First-principles data

- rhombohedral GeSi6C7 (R3m), -0.5% uniaxial strain along [11-20]: HSE06+D3(BJ) calculated Eg (direct) 4.084 eV
- B20 RuSi, -0.75% biaxial strain in the (001) plane: GW (G0W0@PBE) (remark: doubtful: the step to a band edge, which was taken from another method's bands, may not hold here) calculated Eg (direct) 0.541 eV; vs experiment: unstrained RuSi (P213): band gap = 0.26 eV (electrical transport)
- anatase-type ZrO2 (I41/amd): PBE0@PBE calculated Eg (direct) 6.880 eV; vs experiment: ZrO2 (monoclinic, P21/c): smallest direct gap = 5.3 eV (electron energy loss spectroscopy)
- cubic LiCaHfNbO6 (F-43m): r2SCAN+rVV10 calculated Eg (direct) 3.037 eV
- Hf8O13 (R-3), +1.6% biaxial strain in the (10-10) plane: DFT (PBE) calculated Eg (direct) 0.927 eV
- clinopyroxene MgGeO3 (C2/c), +1.2% uniaxial strain along [001]: DFT (PBE) calculated Eg (direct) 2.839 eV; vs experiment: unstrained MgGeO3 (Pbca): optical gap = 5.68 eV (polycrystal, 295 K, diffuse reflectance)
- cubic copper oxide (Cu2O) (Pn-3m), +2.4% biaxial strain in the (110) plane: GLLB-SC calculated Eg (direct) 0.853 eV; vs experiment: unstrained Cu2O (Pn-3m): band gap = 2.2 eV (direct)
- cubic ordered Sc0.25Al0.75N (Pm-3m): HSEsol calculated Eg (direct) 3.334 eV
- WMoSe4 (P-6m2), -0.8% biaxial strain in the (0001) plane: PBEsol0 calculated Eg (direct) 2.616 eV; vs experiment: unstrained WMoSe4 (alloy, P63/mmc): smallest direct gap = 1.56 eV (optical absorption at room temperature)
- O3-NaRhO2: GW (G0W0@PBE) calculated Eg (direct) 2.689 eV; vs experiment: band gap = 1.8 eV (298 K, UV-vis diffuse reflectance)
- trigonal sodium silver chloride (NaAgCl2) (P-3m1): HSE06@PBE calculated Eg (direct) 3.084 eV
- trigonal ordered In0.5Ga0.5N (P3m1), +1% uniaxial strain along [0001]: PBE+D3(BJ) calculated Eg (direct) 0.218 eV; vs experiment: In0.5Ga0.5N (alloy, wurtzite, P63mc): band gap = 1.75 eV (film, 295 K, optical absorption)
- rhombohedral C (R-3): MS2 calculated Eg (direct) 5.394 eV; vs experiment: C (diamond, Fd-3m): smallest direct gap = 7.3 eV
- hexagonal zinc indium gallium oxide (Zn2InGaO5) (P63/mmc): HSE06@PBE calculated Eg (direct) 3.095 eV; vs experiment: band gap = 3.23 eV (powder, optical gap)
- rhombohedral silver copper chloride (AgCuCl2) (R3m), at 6 GPa: r2SCANh calculated Eg (direct) 1.637 eV
- orthorhombic SnTiSi2O8 (Pmmm): HSE06 hybrid DFT calculated Eg (direct) 2.996 eV
- orthorhombic ordered AlP0.75As0.25 (Amm2): DFT (PBE) calculated Eg (direct) 1.419 eV
- ordered Sn0.5Si0.25Ge0.25Se2, free-standing 2D crystal, +1.2% biaxial strain in its plane: HSE06 hybrid DFT calculated Eg (direct) 0.930 eV
- NaRb3H4 (Pmmm), +1% uniaxial strain along [010]: r2SCAN meta-GGA calculated Eg (direct) 2.828 eV
- Mg2H2O3, sheet, +0.75% biaxial strain in its plane: DFT (PBE) calculated Eg (direct) 2.742 eV
- orthorhombic tantalum oxide (Ta2O5) (Pmm2), -3.6% uniaxial strain along [010]: HSEsol calculated Eg (direct) 4.084 eV; vs experiment: unstrained Ta2O5 (Amm2): band gap = 4.0 eV (powder, diffuse reflectance)
- half-Heusler LiZnP: GW (G0W0@PBE) calculated Eg (direct) 2.437 eV
- ordered MoS0.5Se1.5, free-standing 2D crystal, +1.6% biaxial strain in its plane: HSE06@PBE calculated Eg (direct) 1.749 eV
- cubic ordered Mg0.75Zn0.25O (Pm-3m), +1.2% uniaxial strain along [111]: RPBE calculated Eg (direct) 2.942 eV